Computed values

TM run on Li2PbF6 (lithium hexafluoroplumbate) (P-31m) finished: mean atomic volume = 11.1 Å3/atom
PET-MAD-S 1.6+D3(BJ) (machine-learned potential) run on Bi3InSe3Te3 (R3m) finished: mean atomic volume = 30.7 Å3/atom
rVV10 run on TiMoReS6 (Cm), 1.5 GPa finished: mean atomic volume = 18.0 Å3/atom
HSE06 run on BaCaOS (P63mc) finished: mean atomic volume = 25.9 Å3/atom
BEEF-vdW run on ordered Sn0.5Ge0.25Si0.25As (I-42m) finished: mean atomic volume = 27.8 Å3/atom
GGA-PBEsol run on W5MoN6 (P3m1) finished: mean atomic volume = 11.5 Å3/atom
HSE06+D3(BJ) run on VSn2S3Se3 (R3) finished: mean atomic volume = 21.7 Å3/atom
Stillinger-Weber (force field) run on Cd6SeS3Te2 (C2) finished: mean atomic volume = 28.1 Å3/atom
MACE-MPA-0+D3(BJ) (machine-learned potential) run on ordered MgS0.25Se0.5Te0.25 (Pmm2) finished: mean atomic volume = 26.7 Å3/atom
LDA run on YAlN2 (P3m1), uniaxially strained by -3% along [1-100] finished: mean atomic volume = 13.7 Å3/atom
LDA run on Li2O (lithium oxide) (P42/mnm) finished: mean atomic volume = 9.0 Å3/atom; vs measured: Li2O (Fm-3m): volume = 8.18 Å³/atom (diffraction)
PET-MAD-S 1.6 (machine-learned potential) run on InBiV2O8 (I-4m2) finished: mean atomic volume = 13.2 Å3/atom
GGA-PBEsol run on Y4Rh4Pb3Si (I4mm) finished: mean atomic volume = 21.5 Å3/atom
r2SCAN+SOC run on BaRh3Ga2 (P6/mmm) finished: mean atomic volume = 18.3 Å3/atom
LDA run on K2CaCdSb2 (P-4m2) finished: mean atomic volume = 32.1 Å3/atom
PET-OMat-S (machine-learned potential) run on ordered TaZr0.25Ti0.75Si (C2/m) finished: mean atomic volume = 16.2 Å3/atom